First-principles data

[GW (G0W0 from PBEsol)] MgZnO2 (P3m1), -1.5% biaxial strain in the (0001) plane: calculated band gap E_g = 3.62 eV [experimental value: Mg0.5Zn0.5O (alloy): band gap 4.5 eV (film)]
[TPSS] In2AlAs3 (No. 156), in the unit cell of In2GaAs3 (remark: doubtful: the gap is so narrow that the bands may be crossed or inverted): calculated band gap E_g = 0.13 eV
[optB88-vdW] ScInGaN3 (No. 44), (001) biaxial strain, ε = -2.4%: calculated band gap E_g = 1.03 eV
[HSE06@PBE] Ag2PbO2 (C2/c), -2% uniaxial strain along [100]: calculated band gap E_g = 2.40 eV
[PBE0] Ba3ZrTi2O9 (No. 99), pressure: 15 GPa: calculated band gap E_g = 4.13 eV
[PBE0@PBE] LaYAl2O6 (R32), +1.5% biaxial strain in the (10-10) plane (remark: doubtful: the cells may differ in a second way, such as a distortion that only some of them made, so their differences needn't come from the stated change): calculated band gap E_g = 6.88 eV
[rev-vdW-DF2] SbB2N3 (No. 63), in the unit cell of AlB2N3: calculated band gap E_g = 0.00 eV
[PBE+D3(BJ)] cristobalite-type GeO2 (No. 92): calculated band gap E_g = 3.27 eV [experimental value: GeO2 (rutile, P42/mnm): band gap 4.68 eV (10 K, optical absorption)]